formula & space group & theory & result & expt. \\
\hline
tetragonal K$_3$Cu$_2$Br$_2$Cl$_5$ & I4/mmm & r²SCAN+U+rVV10 & largest sphere-integrated spin magnetisation 0.42 μ_B & - \\
cubic Ca$_3$Ti$_2$Si$_3$O$_{12}$ & Ia$\bar{3}$d & r²SCAN+U & largest sphere-integrated spin magnetisation 0.72 μ_B; average spin splitting within 1 eV below the valence band maximum 0.000 eV; average spin splitting in the lowest 1 eV of unoccupied states 0.00 eV; energy of the most stable non-altermagnetic spin configuration with respect to the most stable altermagnetic one 0.5 meV per magnetic atom & - \\
Sc2Fe3Al & P63/mmc & r2SCAN & largest sphere-integrated spin magnetisation 2.42 μ_B; energy of the most stable non-altermagnetic spin configuration with respect to the most stable altermagnetic one -228 meV per magnetic atom & - \\
tetragonal Sr$_2$MnPd$_4$Ge$_3$ & P$\bar{4}$m2 & r2SCAN & largest sphere-integrated spin magnetisation 4.10 μ_B & - \\
CsCuCl3 & P6122 & r²SCAN+U+rVV10 & largest sphere-integrated spin magnetisation 0.59 μ_B; energy of the most stable non-altermagnetic spin configuration with respect to the most stable altermagnetic one -6.5 meV per magnetic atom & ordered moment = 0.58 μB (for Cu, at 4.2 K, by neutron diffraction, on a single crystal) \\
monoclinic Nb$_2$FeSi$_2$ & C2/m & r2SCAN & largest sphere-integrated spin magnetisation 1.15 μ_B & - \\
Ni(NO3)2 & Pmn21 & r²SCAN+U & largest sphere-integrated spin magnetisation 1.69 μ_B; energy of the most stable non-altermagnetic spin configuration with respect to the most stable altermagnetic one -3.9 meV per magnetic atom & - \\
KAuPuS3 & Cmcm & r²SCAN+rVV10 & largest sphere-integrated spin magnetisation 4.13 μ_B; energy of the most stable non-altermagnetic spin configuration with respect to the most stable altermagnetic one -28 meV per magnetic atom & - \\
monoclinic PbFe(SeO$_4$)$_2$ & C2/m & r²SCAN+U & largest sphere-integrated spin magnetisation 3.44 μ_B & - \\
tetragonal CaFeRhC$_2$ & I$\bar{4}$m2 & r2SCAN & largest sphere-integrated spin magnetisation 1.23 μ_B & - \\
monoclinic Cr$_2$PdPt$_6$ & C2/m & r2SCAN & largest sphere-integrated spin magnetisation 3.05 μ_B & - \\
rhombohedral HgIrF$_6$ & R$\bar{3}$ & r2SCAN & largest sphere-integrated spin magnetisation 0.52 μ_B & - \\
rhombohedral YFeF$_6$ & R$\bar{3}$ & r²SCAN+U & largest sphere-integrated spin magnetisation 4.12 μ_B & - \\
Ba4Rh3ZrO12 & R-3m & r2SCAN & largest sphere-integrated spin magnetisation 0.41 μ_B & - \\
triclinic CuICl$_2$ & P$\bar{1}$ & r²SCAN+rVV10 & largest sphere-integrated spin magnetisation 0.56 μ_B & - \\
monoclinic AgCd(SO$_4$)$_2$ & C2/m & r2SCAN & largest sphere-integrated spin magnetisation 0.45 μ_B & - \\
NpCu4Al8 & I4/mmm & r2SCAN & largest sphere-integrated spin magnetisation 3.68 μ_B & - \\
LuMn4Al8 & I4/mmm & r2SCAN & largest sphere-integrated spin magnetisation 2.67 μ_B; energy of the most stable non-altermagnetic spin configuration with respect to the most stable altermagnetic one -78 meV per magnetic atom & - \\
MnVWO6 & P-1 & r²SCAN+U & largest sphere-integrated spin magnetisation 4.26 μ_B; energy of the most stable non-altermagnetic spin configuration with respect to the most stable altermagnetic one -6.4 meV per magnetic atom & - \\
monoclinic CaNiGe$_2$O$_6$ & P2$_1$/c & r²SCAN+U & largest sphere-integrated spin magnetisation 1.70 μ_B; energy of the most stable non-altermagnetic spin configuration with respect to the most stable altermagnetic one -4.8 meV per magnetic atom & CaNiGe2O6 (C2/c): ordered moment = 2.09 μB (for Ni, 1.4 K, neutron powder diffraction) \\
hexagonal ZrFe$_3$Ge$_2$ & P6$_3$/mmc & r2SCAN & largest sphere-integrated spin magnetisation 2.82 μ_B; average spin splitting within 1 eV below the valence band maximum 0.053 eV; average spin splitting in the lowest 1 eV of unoccupied states 0.068 eV; max. current spin polarization P$_{max}$ 0.0 %; energy of the most stable non-altermagnetic spin configuration with respect to the most stable altermagnetic one 24 meV per magnetic atom & - \\
tetragonal FeGeAsO & P4/nmm & r²SCAN+rVV10 & largest sphere-integrated spin magnetisation 3.38 μ_B & - \\
monoclinic PdN$_2$F$_3$ & C2/m & r²SCAN+rVV10 & largest sphere-integrated spin magnetisation 0.46 μ_B & - \\
orthorhombic Mn$_2$Co$_3$Ga & Cmmm & r2SCAN & largest sphere-integrated spin magnetisation 3.30 μ_B & - \\
triclinic MnCrO$_3$ & P$\bar{1}$ & r²SCAN+U & largest sphere-integrated spin magnetisation 3.31 μ_B & - \\
monoclinic MnAu$_4$Al & C2/m & r2SCAN & largest sphere-integrated spin magnetisation 4.18 μ_B & - \\
NaCo2Mo2O10H3 & C2/m & r²SCAN+U & largest sphere-integrated spin magnetisation 2.62 μ_B; energy of the most stable non-altermagnetic spin configuration with respect to the most stable altermagnetic one -0.9 meV per magnetic atom & - \\
V2Co2Zn & P4/mbm & r2SCAN & largest sphere-integrated spin magnetisation 0.75 μ_B; average spin splitting within 1 eV below the valence band maximum 0.054 eV; average spin splitting in the lowest 1 eV of unoccupied states 0.057 eV; max. current spin polarization P$_{max}$ 9 % & - \\
hexagonal YbCuSi & P6$_3$/mmc & r2SCAN & largest sphere-integrated spin magnetisation 0.40 μ_B; energy of the most stable non-altermagnetic spin configuration with respect to the most stable altermagnetic one -3.9 meV per magnetic atom & - \\
tetragonal Ti$_5$VRh$_4$ & P4/mmm & r2SCAN & largest sphere-integrated spin magnetisation 1.32 μ_B & - \\
rhombohedral Ru$_3$Sn$_2$S$_2$ & R$\bar{3}$m & r2SCAN & largest sphere-integrated spin magnetisation 0.43 μ_B & - \\
Sr2CuRhO5 & Cmc21 & r²SCAN+U & largest sphere-integrated spin magnetisation 0.55 μ_B; energy of the most stable non-altermagnetic spin configuration with respect to the most stable altermagnetic one -7.5 meV per magnetic atom & - \\